First-principles data

| Crystal | Space group | Case | Theory | Remark | Result | lab value |
|---|---|---|---|---|---|---|
| FeB-type HfSi | - | (001) face, 15.6-Å-thick slab | PBEsol | - | electronic DOS in a window of about ±0.2 eV centered on the Fermi energy 0.549 states/eV per atom | - |
| zircon-type GdVO4 | - | (110) face, 7.7-Å-thick slab | PBE | - | average nearest-neighbor distance 1.826 Å; z_max − z_min of the slab's atomic positions 7.085 Å; smallest interatomic separation 1.710 Å | - |
| SnZrGe2Si2N8 | No. 6 | - | PBE | - | unit-cell edge length a 8.266 Å; lattice parameter b 3.149 Å; c 8.304 Å | - |
| L21 NbFe2Al | - | - | PBE | - | unit-cell edge length a 5.919 Å | - |
| Sn2GeSeTe2 | No. 11 | (010) face, 8.7-Å-thick slab | PBE | - | average nearest-neighbor distance 2.808 Å; z_max − z_min of the slab's atomic positions 6.952 Å; smallest interatomic separation 2.595 Å | - |
| tetragonal SrTiO3 | I4/mcm | (100) surface, 8.3 Å film | HSE06 | - | valence band maximum below the vacuum level 7.1 eV | SrTiO3 (cubic perovskite, Pm-3m): ionisation energy = 7.5 eV ((001) face, photoelectron spectroscopy) |
| Co2P | Pnma | - | PET-OMat-S (machine-learned potential) | - | ΔHf -0.5 eV per atom | formation enthalpy = -45 kcal/mol, or -0.65 eV/atom (298 K) |
| D019 NbCo3 | - | (0001) face, 8.3-Å-thick slab | PBEsol | - | electronic DOS in a window of about ±0.2 eV centered on the Fermi energy 1.892 states/eV per atom | - |
| ordered Zr0.5Ti0.5Si2 | No. 22 | - | RPBE | - | electronic DOS in a window of about ±0.4 eV centered on the Fermi energy 0.341 states/eV per atom | - |
| HfTiO4 | Pmma | (100) surface, 5.8 Å film | PBEsol | - | surface energy γ 0.9 J m⁻² | - |
| ordered In0.8Ga0.2Te | No. 12 | (100) face, 6.2-Å-thick slab | PBEsol | - | workfunction 4.2 eV | - |
| ordered AlP0.8As0.2 | No. 160 | neutral v_P center (site 1 of 4), 30-atom simulation cell, with respect to the elemental phases | revPBE | doubtful: it includes the strain energy of another functional's geometry | formation energy 3.9 eV | - |
| HfZrS4 | P21/m | sheet, 1 layer | r²SCAN+rVV10 | - | calculated Eg^dir 1.433 eV | - |
| ordered WS1.5Se0.5 | No. 25 | Cr_W center (site 3 of 4), 1 of 8 replaced | r²SCAN+D3(BJ) | - | ΔE_sub 1.0 eV | - |
| ordered GaP0.5Sb0.5 | No. 156 | Si_Ga center (next to 3 P and 1 Sb), 1 of 18 replaced | BLYP | doubtful: it includes the strain energy of another functional's geometry | ΔE_sub 1.2 eV | - |
| SnSi2CGe2 | No. 8 | - | PET-MAD-S 1.6 (machine-learned potential) | without LO-TO splitting | highest phonon wavenumber at q = 0 (without LO–TO splitting) 714 cm⁻¹ | - |
| Cs2FCl | No. 166 | neutral v_Cs center, -1.2% biaxial epitaxial strain on (0001) (ordered-phase indexing), 28-atom simulation cell | PBEsol | - | total magnetic moment per cell 1 μB; maximum local spin moment 0.121 μB | - |
| Mg3Sn | No. 65 | - | PBEsol | - | mean atomic volume 23 Å3/atom | - |
| orthorhombic FeTe2 | - | - | MS2 | - | electronic DOS in a window of about ±0.4 eV centered on the Fermi energy 0.055 states/eV per atom | - |
| Ti2HfCN2 | No. 164 | neutral v_Ti center, 24 atoms per supercell | PBEsol | - | electronic DOS in a window of about ±0.4 eV centered on the Fermi energy 0.184 states/eV per atom | - |
| KSrCO3F | No. 187 | (11-20) face, 13.1-Å-thick slab | SevenNet-l3i5+D3(BJ) (machine-learned potential) | - | surface energy γ 0.6 J m⁻² | - |
| Bi2InSbTe6 | - | neutral v_Te center (site 5 of 6) in a sheet, 20 atoms per supercell | PBEsol | doubtful | valence band maximum below the vacuum level 4.7 eV | - |
| NaCl-type InP | - | (110) face, 9.8-Å-thick slab | PBEsol | doubtful: it includes the strain energy of another functional's geometry | surface energy γ 0.8 J m⁻² | InP (F-43m): surface energy = 0.86 J/m² ((110) face, fracture surface energy) |
| AgSn2 | No. 139 | (110) face, 4.6-Å-thick slab | PBEsol | - | workfunction 4.3 eV | - |